Computed values

Crystal & Symmetry & Method & B [GPa] & lab value \\
\hline
CaBi2(O2)(PO4)2 & Fdd2 & r2SCAN & 77.8 & - \\
Ba2ZrW2N6 & R-3m & r2SCAN & 71.4 & - \\
La12Si6Bi & Im-3 & r2SCAN & 40.2 & - \\
BiAlGeO5 & C2/c & r2SCAN & 133 & - \\
La2Y6Sc & P-6m2 & r2SCAN & 34.5 & - \\
Li2(N2H4)(BH4)2 & P212121 & r2SCAN+rVV10 & 15.2 & - \\
HfF4 & P21/c & r2SCAN & 105 & - \\
HfSn(BO3)2 & R-3 & r2SCAN & 107 & - \\
SrCa2WN4 & Pmn21 & r2SCAN & 76.4 & - \\
Y3Sb5O12 & I-43m & r2SCAN & 71.9 & - \\
AgBiCr4O14 & I4 & r2SCAN & 56.7 & - \\
YTiO3 & Cc & r2SCAN+U & 140 & YTiO3 (orthorhombic perovskite (GdFeO3 type), Pnma): bulk modulus = 163 GPa (295 K, synchrotron powder XRD in diamond-anvil cell) \\
Ba8Rh3S & R-3m & r2SCAN+rVV10 & 11.1 & - \\
jalpaite (Ag3CuS2) & - & r2SCAN & 33.7 & - \\
TiPN3 & P-1 & r2SCAN & 228 & - \\
LuNbO4 & P2/c & r2SCAN & 160 & - \\
Er4I5 & C2/m & r2SCAN+rVV10 & 26.1 & - \\
Ti5Sn & Cmmm & r2SCAN & 110 & - \\
Sr3Ga10TiO20 & C2/m & r2SCAN & 107 & - \\
ZnGaON & P3m1 & r2SCAN & 157 & - \\
NbVCr & Imma & r2SCAN & 196 & - \\
PbIn2S4 & Pnma & r2SCAN & 60.2 & - \\
Y7Ni3 & P63mc & r2SCAN & 54.9 & - \\
La3SiO2N3 & Fmm2 & r2SCAN & 143 & - \\